| formula | symmetry | system | expt. | functional | remark | highest optical phonon frequency at Γ [1/cm] |
|---|---|---|---|---|---|---|
| hafnium silicon telluride | - | two-dimensional crystal, +1% in-plane biaxial strain | - | PBEsol | without LO-TO splitting | 320 |
| MgSnN2 | P3m1 | at 12 GPa | - | PBEsol | without LO-TO splitting | 701 |
| zinc-blende ZnS | - | - | highest zone-centre phonon 278 cm⁻¹ (at 16 K, by Raman scattering) | PBE | without LO-TO splitting | 261 |
| hafnium dioxide | - | two-dimensional crystal, +2.4% in-plane biaxial strain | - | PET-MAD-S 1.6 (machine-learned potential) | without LO-TO splitting | 544 |
| Ca2TiMoO6 | P4/mmm | - | - | CHGNet 0.3.0 (machine-learned potential) | without LO-TO splitting | 683 |
| B2NAs | P-6m2 | constrained to the B2NP lattice | - | LDA | without LO-TO splitting | 1375 |
| Ni2MnIn | Fm-3m | - | - | PET-OMat-S (machine-learned potential) | without LO-TO splitting | 218 |
| AgTaW2 | Cmm2 | - | - | EAM (force field) | without LO-TO splitting | 211 |
| Sn3GeSi2N8 | Pm | - | - | MACE-MPA-0 (machine-learned potential) | without LO-TO splitting | 878 |
| PdAu6AgIn2 | P3m1 | - | - | SevenNet-l3i5 (machine-learned potential) | without LO-TO splitting | 155 |
| CuPt-ordered InGaAs2 | R3m | - | - | PBEsol | without LO-TO splitting | 245 |
| GeSiO4 | Cmmm | biaxially strained by -0.5% in the (100) plane | - | PBE | without LO-TO splitting | 856 |
| fluorite-type Al2Cu | - | - | - | LDA | without LO-TO splitting | 294 |
| CaMg2Bi2 | P-3m1 | uniaxial [0001] strain of +3%, laterally clamped | - | r2SCAN | without LO-TO splitting | 232 |
| indium monotelluride | P-6m2 | (0001) in-plane biaxial strain of +1.5%, no out-of-plane cell relaxation | - | PBE+D3(BJ) | without LO-TO splitting | 198 |
| Ag3AuCu2Sn2 | Pm | - | - | PET-MAD-S 1.6 (machine-learned potential) | without LO-TO splitting | 169 |
| NiAg | R-3m | - | - | EAM (force field) | without LO-TO splitting | 225 |
| CaH12O6Br2 | P321 | -0.5% uniaxial deformation along [0001] | - | PBEsol | without LO-TO splitting | 3513 |
| SiGe | P3m1 | - | Si0.5Ge0.5 (diamond-type random alloy, Fd-3m): highest zone-centre phonon 490 cm⁻¹ (film, 300 K, Raman scattering) | LDA | without LO-TO splitting | 491 |
| GaAl2As3 | P3m1 | - | - | WC | without LO-TO splitting | 371 |
| Hf2Zn | I4/mmm | - | - | PBEsol | without LO-TO splitting | 168 |
| WMo2C3 | P-6m2 | - | - | SevenNet-l3i5 (machine-learned potential) | without LO-TO splitting | 716 |
| 1T-hafnium diselenide | P-3m1 | - | - | PBE+rVV10L | without LO-TO splitting | 215 |
| GaAlAsSb | R3m | +2.4% biaxial strain in the (0001) plane, other dimensions held | - | PBEsol | without LO-TO splitting | 337 |
| LiGaAsCl | I212121 | - | - | PET-MAD-S 1.6+D3(BJ) (machine-learned potential) | without LO-TO splitting | 347 |
| TaSiC2 | P63mc | - | - | PET-OMat-S (machine-learned potential) | without LO-TO splitting | 714 |
| lanthanum scandate | P3m1 | - | - | PBEsol | without LO-TO splitting | 576 |
| LiSnBi | F-43m | - | - | optB88-vdW | without LO-TO splitting | 165 |
| wurtzite zinc(II) oxide | P63mc | +2% uniaxial deformation along [11-20] | ZnO (P63mc): highest zone-centre phonon 552 cm⁻¹ (the silent B1 mode, at 10 K, by inelastic neutron scattering, on a single crystal) | PBE | without LO-TO splitting | 506 |
| WMoTe4 | Pmma | +0.5% uniaxial deformation along [001] | - | rVV10 | without LO-TO splitting | 265 |
| InScZnO4 | R3m | - | - | MACE-MPA-0+D3(BJ) (machine-learned potential) | without LO-TO splitting | 585 |
| Pt2GeSi | P21/c | - | - | MACE-MPA-0 (machine-learned potential) | without LO-TO splitting | 354 |